formula & symmetry & system & measured & theory & remark & result \\
\hline
Ho2ScHfRe6Os2 & P3m1 & (01-12) surface & - & DFT (r2SCAN) & - & specific surface energy 2.64 J m-2 \\
silver copper oxide (AgCu₆O₈) & No. 31 & - & - & DFT (r2SCAN) & - & ΔH_f -0.61 eV/atom \\
Y3Pd12Bi & P4/mmm & - & - & DFT (r2SCAN) & - & ρ 10.58 g cm⁻³; energy above the lowest-energy combination of other phases 1 meV per atom; cohesive energy per atom 4.71 eV/atom; density of states at the Fermi level 0.29 per eV per atom \\
KAgZnSiO₄ & No. 7 & (010) surface plane & - & DFT (r2SCAN) & - & IP 5.07 eV \\
Al₃O₄(OH) & No. 9 & compare: mixture & - & DFT (LDA) & - & V_0 (LDA) 7.79 Å^3/atom; formation energy in the local density approximation -3.057 eV/atom \\
bismuth oxide (BiO₂) & No. 13 & - & BiO2 (C2/c): band gap = 2.0 eV (powder) & hybrid DFT (HSE06) & - & calculated bandgap 1.17 eV \\
zinc molybdenum nitride (ZnMoN₂) & No. 186 & (10-15) surface plane & - & DFT (r2SCAN) & may be polar & specific surface energy 2.28 J m-2 \\
Ag₂HgSiSe₂S₂ & No. 5 & (20-1) surface plane & - & DFT (r2SCAN) & perhaps lowered by a distortion & specific surface energy 0.31 J m-2 \\
Ba3SrTe2Se2 & R-3m & - & - & hybrid DFT (HSE06) & - & calculated bandgap 2.32 eV \\
AgCd₁₁Zn₄Te₁₅F & No. 8 & (001) surface plane & - & DFT (r2SCAN) & - & specific surface energy 0.27 J m-2 \\
titanium vanadium carbide (TiVC₂) & No. 166 & - & - & r²SCAN+rVV10 & - & G 220 GPa; E-modulus 530 GPa \\
scandium bismuth antimonide (Sc₂BiSb) & No. 166 & - & - & DFT (r2SCAN) & - & V/N 26.3 Å^3/atom \\